Calculated properties

| Formula | Space group | Case | Functional | Remark | Result | expt. |
|---|---|---|---|---|---|---|
| ZrIrAs | P31m | Ge substituting for As (next to 3 Ir and 6 Zr), 1 in 9 | DFT (r2SCAN) | - | substitutional energy -0.1 eV | - |
| monoclinic MgZnSiO₄ | P2/m | - | SevenNet-0+D3(BJ) (machine-learned potential) | - | V/N 9 A^3/atom | - |
| tetragonal Zn₂SiO₄ | I-42d | platinum on the zinc site, on 1 of 8 sublattice sites | DFT-LDA | - | net spin magnetic moment per cell 2 μ_B; highest spin magnetic moment among all atomic sites 1.282 μ_B | - |
| CaIrSn3 | I4mm | (100) surface, 9.5 Å film | DFT (PBEsol) | - | near-Fermi-level density of states (DOS, window half-width ≈ 0.2 eV) 0.502 states/eV per atom | - |
| trigonal MnS₂ | P-3m1 | 2D slab, N = 2 layers | LDA (VWN) | - | net magnetization 1.0 μB/atom | - |
| hexagonal Mg₃Pd₂AuGa₃ | P-62m | neutral vacant gallium site, 27-atom supercell, elemental reference states | hybrid DFT (HSE06) | doubtful: it includes the strain energy of another functional's geometry | defect formation enthalpy ΔHf 1.1 eV | - |
| hexagonal La₃CuSnS₇ | P6₃ | zinc on the copper site, on 1 of 4 sublattice sites | r2SCAN+SOC | doubtful: it includes the strain energy of another functional's geometry | substitutional energy 0.6 eV | - |
| MgCd2ZnO4 | P1 | neutral Zn vacancy, 32-atom cell, from the pure elements | DFT (r2SCAN) | - | defect formation enthalpy ΔHf 6.6 eV | - |
| orthorhombic MgCdZn₂O₄ | Amm2 | tin on the zinc site, on 1 of 8 sublattice sites | DFT (r2SCAN) | - | unit-cell edge length a 3.333 Å; b 7.909 Å; c-axis length 8.259 Å; average bond length at the dopant site (4 nearest neighbors) 2.153 Å; volumetric strain based on volume per atom 0.753 % | - |
| Zn2STe | R3m | (11-20) surface, 4.0 Å film | DFT-LDA | - | valence band maximum below the vacuum level 6.0 eV | - |
| tetragonal NbCrPt₆ | P4/mmm | - | PBEsol+DMFT | - | largest local d moment surviving at long times in the paramagnet 4.044 μ_B; maximum equal-time d-shell moment 4.177 μ_B | - |
| wolframite-type GaTaO₄ | P2/c | platinum on the gallium site, x_Pt = 12.5% | DD-r2SCANH | - | calculated largest energy gap near the Fermi level 2.582 eV; calculated occupied-unoccupied gap 2.582 eV; net spin magnetic moment per cell 1 μ_B; highest spin magnetic moment among all atomic sites 0.597 μ_B | undoped GaTaO4 (P2/c): band gap = 4.61 eV (powder, diffuse reflectance) |